compound; space group; case; theory; remark; result; observed
CdZnSe2; P3m1, #156; -; DFT (r2SCAN); doubtful: it includes the strain energy of another functional's geometry; heat of formation -0.77 eV per atom; -
In2SeS; -; 2D form, +1% biaxial strain in its plane; DFT (PBE); -; electron effective mass 0.21 mₑ; -
WTaAl10; P312, #149; -; DFT (PBEsol); -; "mass density 5.660 g/cm³; mean nearest-neighbour distance 2.752 angstrom; a-axis length 4.911 angstrom; length of lattice vector c 8.913 angstrom; avg. NN distance at the Ta site (12 neighbors) 2.809 angstrom"; -
SnSi3; P-4m2, #115; -; hybrid DFT (HSE06); -; calculated electronic band gap 0.78 eV; -
FeCo6; Cmcm, #63; -; MEAM (force field); -; incompressibility 187 GPa; -
CdMgTe2; P-4m2, #115; -; DFT (PBEsol); -; directional harmonic mean hole mass ⟨1/mh*⟩⁻¹ 0.272 mₑ; -
4H-Ge; -; -; CHGNet 0.3.0 (machine-learned potential); -; "elastic stiffness constant C44 4.49 GPa; Poisson's ratio from the Hill-averaged bulk and shear moduli 0.465; empirical-model Hv 0.595 GPa; speed of sound (longitudinal, polycrystalline) 3.446 km/s; polycrystalline shear wave velocity 0.883 km/s; Debye temperature from elastic constants 104.2 K"; "Ge (Fd-3m): Poisson's ratio = 0.26 (296 K), microindentation hardness = 7.8 GPa, longitudinal speed of sound = 5.41 km/s, Debye temperature = 373 K (calorimetric); Ge (cubic, Fd-3m): transverse speed of sound = 3.207 km/s (0 K)"
tetragonal Mo2N; -; +1% biaxial strain in the (001) plane; DFT (r2SCAN); -; average volume per atom 12.1 Å³/atom; unstrained Mo2N (I41/amd): volume = 11.76 Å³/atom (diffraction)
ZnSnO3; C2/m, #12; -; DFT (PBEsol); -; "mass density 6.282 g/cm³; mean nearest-neighbour distance 1.961 angstrom; a-axis length 12.86 angstrom; b lattice parameter 3.240 angstrom; length of lattice vector c 6.069 angstrom; conventional-cell β 104.0 degrees"; -
B4P3N; P-43m, #215; -; DFT (PBE); -; calculated electronic band gap 0.62 eV; -
SnSi3C2Ge2; Pm, #6; at 15 GPa; rev-vdW-DF2; -; average DOS within approximately ±0.2 eV of the Fermi level 0.215 states/eV per atom; -
hexagonal WC; -; +2.4% shear strain between [1-100] and [11-20]; DFT (PBEsol); -; calculated electronic band gap 0.00 eV; unstrained WC (P-6m2): band gap = 0 eV (a metal, no gap)